Computed values

Within HSEsol, CsHgF2 (P-4m2, tetragonal) is found to have a formation energy of -1.9 eV/atom.
Li2SiO3 (C2/m, monoclinic) was studied in DFT-r2SCAN, where its formation energy equals -2.7 eV/atom. Experiment gives Li2SiO3 (Cmc21) a formation enthalpy of -1648.1 kJ/mol, or -2.8469 eV/atom (298 K).
BiVSiO6 (P21/c) was studied in r2SCAN+rVV10, where its formation energy equals -2.4 eV/atom.
Within DFT-r2SCAN, Ni2FeGe (Fm-3m) is found to have a formation energy of -0.1 eV/atom. Experimentally, Ni2FeGe (alloy, Pm-3m) has a formation enthalpy of -0.2674 eV/atom (high-temperature direct reaction calorimetry).